r2SCAN+rVV10 run on gallium sulfide GaS in R3̄m, ε_[0001] = -1.5%, uniaxial finished: calculated electronic band gap = 1.88 eV; vs experiment: GaS (3-layer polytype, R-3m): band gap 2.55 eV (film, room-temperature photoluminescence)
HSE run on Hf₂Ti₂GeSi in P4mm finished: calculated electronic band gap = 0.00 eV
HSE run on CsK2TlCl4 in P2/m, +1.6% biaxial strain in the (001) plane finished: calculated electronic band gap = 5.10 eV
HSE run on zinc blende CdSe in F4̄3m, +3% (111) biaxial strain finished: calculated electronic band gap = 1.28 eV; vs experiment: unstrained CdSe (zincblende, F-43m): band gap 1.7 eV (300 K)
GGA-PBEsol run on Sc-Zr-Al compound ScZr₂Al in I4/mmm finished: calculated electronic band gap = 0.00 eV
HSE run on Mg₄Te₃Se in Pmm2 finished: calculated electronic band gap = 2.89 eV
HSE12s run on Ti-Mo-Cu-Ni compound Ti₃MoCuNi in I4/mmm finished: calculated electronic band gap = 0.00 eV
GW (G0W0@HSE06) run on Mg₂Hg₂Se₃Te in P3m1, +1% (0001) biaxial strain finished: calculated electronic band gap = 1.03 eV
HSE run on GaAl₅SbAs₅ in P3m1 finished: calculated electronic band gap = 0.93 eV
HSE run on Mg3RhGa2 in Immm, +2% uniaxial strain along [100], other dimensions held (remark: doubtful: it relaxed to a cell whose proportions differ from the given one's by over 8%) finished: calculated electronic band gap = 0.00 eV
WC run on L10 AuPd finished: calculated electronic band gap = 0.00 eV
HSE run on Mo-Pt compound MoPt₂ in Immm, ε_[100] = -0.5%, uniaxial finished: calculated electronic band gap = 0.00 eV
HSE run on GaAl₃BAs₅ in R3m, +0.75% (0001) biaxial strain finished: calculated electronic band gap = 0.91 eV
HSE run on WC-type VN in P-6m2 finished: calculated electronic band gap = 0.00 eV; vs experiment: VN (NaCl type, Fm-3m): band gap 0 eV (a metal, no gap)
GGA-PBEsol run on beta-PbO₂ in P4₂/mnm finished: calculated electronic band gap = 0.00 eV; vs experiment: optical gap 1.7 eV (β)
PBEsol+SOC run on CsOsF6 in R-3m, +1.2% shear strain between [1-100] and [11-20] finished: calculated electronic band gap = 0.91 eV